When artroeite (H2PbAlO2F3) ((001)-plane biaxial strain: +2.4%, cell clamped out of plane) is calculated with GGA-PBE, the avg. NN distance rNN is 1.515 Å, the shortest O–neighbor distance in the first coordination shell is 0.981 Å and the longest O bond length in the first coordination shell is 0.981 Å. We ran PET-OMAD-S (machine-learned potential) on HfO2 [P4_2/nmc] and found that its volume per atom is 10.9 Å³ per atom. In experiments on HfO2 (P21/c), the volume is 11.53 Å³/atom (diffraction). We ran GGA-PBE on a two-dimensional structure of BiSbTe3 (in-plane strain: +6%, biaxial) and found that its CBM depth below vacuum is 5.21 eV. We ran r²SCAN on TlCdVF7 [Cmcm] and found that its calculated gap between occupied and unoccupied bands at the sampled k-points (may overestimate the band gap, reported as 0 below 0.1 eV) is 0.85 eV. When SnZn5S6 [P3m1] is calculated with revPBE, the E_f is -0.63 eV per atom. We ran r²SCAN on ellisite (Tl3AsS3) and found that its E_f is -0.40 eV per atom. When GaN is calculated with GGA-PBEsol, the c33 is 383.5 GPa, the c44 is 92.11 GPa, the VRH Poisson's ratio is 0.259, the Vickers hardness (empirical model) is 16.34 GPa, the longitudinal sound speed in the polycrystalline material is 7.374 km/s and the shear sound speed (polycrystalline) is 4.205 km/s. When it is measured, the C33 is 381 GPa (wurtzite, single crystal, GaN substrate), the C44 is 105 GPa (single crystal, 300 K), the Poisson's ratio is 0.255 (isotropic average of measured elastic constants), the microindentation hardness is 10.2 GPa (wurtzite), the longitudinal speed of sound is 7.799 km/s (single crystal, average of measured single-crystal elastic constants) and the transverse speed of sound is 4.44 km/s (from the single-crystal elastic constants). We ran GGA-PBE on CaTa2O6 [P4_2/mnm] ((100)-plane biaxial strain: +0.8%) and found that its c-axis length is 9.709 Å, its density is 7.062 g/cm^3, its avg. NN distance rNN is 2.040 Å, its shortest Ta–neighbor distance in the first coordination shell is 2.008 Å, its longest Ta bond length in the first coordination shell is 2.028 Å and its strain component in the direction normal to (100) is -0.874 %. We ran GGA-PBE on IrCu3 [Fm-3m] (on the lattice of CoCu3) (remark: without LO-TO splitting) and found that its highest Γ-point phonon frequency is 250 cm^-1. When Ga3Al5N8 [P3m1] (P3m1 site ordering, fraction of unlike pairs = 25%) is calculated with GGA-PBEsol, the volume per atom is 10.8 Å³ per atom. When a sheet of Bi2SSe2 is calculated with GGA-PBE, the lattice parameter a is 4.130 Å, the avg. NN distance rNN is 2.895 Å and the thickness between the outermost atoms is 6.860 Å. When CoAgAl2 [P4/mmm] ((001)-plane biaxial strain: -2%) is calculated with WC, the net spin moment is 0.11 μ_B/atom. We ran GGA-PBE on Ruddlesden–Popper K2La2Ti3O10 ((110)-plane biaxial strain: +1.6%) (remark: doubtful) and found that its harmonic average of the effective mass of holes over crystal directions is 1.927 m_0. When cubic BaTiO3 [Pm-3m] is calculated with HSE, the calculated Eg is 3.08 eV. Measurements on it find a band gap of 3.41 eV (thermal gap from high-temperature equilibrium conductivity (above 600 C), conductivity minimum vs PO2). When GeSb2Te4 [I-4m2] is calculated with LDA, the volume per atom is 30.5 Å³ per atom. When GaAl3As2Sb2 [P3m1] is calculated with GGA-PBEsol, the volume per atom is 26.0 Å³ per atom. We ran PET-OMAD-S+D3(BJ) (machine-learned potential) on chalcopyrite AgGaS2 ((001)-plane biaxial strain: +2%, cell clamped out of plane) and found that its total energy per atom referenced to zero strain is 8.087 meV atom⁻¹ and its mean in-plane stress σ∥ (positive = tensile) is 3.030 GPa. We ran PET-OMAD-S (machine-learned potential) on Na3As-type Na3Sb ((0001)-plane biaxial strain: +0.75%) and found that its total energy per atom referenced to zero strain is 0.540 meV atom⁻¹ and its mean in-plane stress σ∥ (positive = tensile) is 0.392 GPa. We ran GGA-PBEsol on RuCo3Si4 [R3] and found that its lattice parameter a is 6.319 Å, its c-axis length is 7.797 Å, its density is 7.210 g/cm^3, its avg. NN distance rNN is 2.307 Å, its shortest Si–neighbor distance in the first coordination shell is 2.289 Å and its longest Si bond length in the first coordination shell is 2.849 Å. We ran rev-vdW-DF2 on WTiS2Se2 [P3m1] (under an applied pressure of 6 GPa) and found that its lattice parameter a is 3.272 Å, its c-axis length is 11.54 Å, its density is 7.046 g/cm^3, its avg. NN distance rNN is 2.438 Å, its shortest Se–neighbor distance in the first coordination shell is 2.517 Å and its longest Se bond length in the first coordination shell is 2.554 Å. When MgSnAs2 [R3m] is calculated with GGA-PBE, the volume per atom is 28.7 Å³ per atom. We ran rigid-ion Morse (force field) on Mg3Zn5O8 [Pm] and found that its volume per atom is 11.8 Å³ per atom. We ran HSE06@PBE on CdPtF6 [R-3] and found that its calculated minimum direct band gap is 4.357 eV. When α-CsCl [Pm-3m] ((111)-plane biaxial strain: +1.5%) is calculated with r²SCAN, the volume per atom is 36.1 Å³ per atom. In experiments on unstrained CsCl (Pm-3m), the volume is 34.84 Å³/atom (diffraction). When CoNiZnSn [P4mm] is calculated with GGA-PBE, the net spin moment is 0.19 μ_B/atom. When La2AuGe3Si3 [Amm2] is calculated with revPBE, the volume per atom is 22.5 Å³ per atom. When TiBiO3 [Pm-3m] is calculated with GGA-PBEsol, the maximum site-projected spin moment is 0.000 μ_B, the VRH Poisson's ratio is 0.388, the longitudinal sound speed in the polycrystalline material is 5.526 km/s, the shear sound speed (polycrystalline) is 2.367 km/s and the Debye temperature from elastic constants is 347.3 K. When SnSiO4 [P6_3] ((0001)-plane biaxial strain: -3%) is calculated with GGA-PBE, the volume per atom is 18.8 Å³ per atom. We ran GW (G0W0@PBE) on CrSi2 [P6422] (-1.2% uniaxial strain along [0001]) and found that its calculated Eg is 0.48 eV. As measured, unstrained CrSi2 (P6222) has a band gap of 0.3 eV (300 K). We ran HSE06@PBE on In2SbCl [Pmn2_1] (-1% [010] uniaxial strain) and found that its calculated Eg is 0.47 eV. When Sc3Al5N8 [Cm] is calculated with GGA-PBE (remark: doubtful), the electron effective mass is 1.12 m_0. We ran GGA-PBE on Fe6SnAs [P-6m2] (-2% biaxial strain in the (0001) plane) and found that its calculated Eg is 0.00 eV.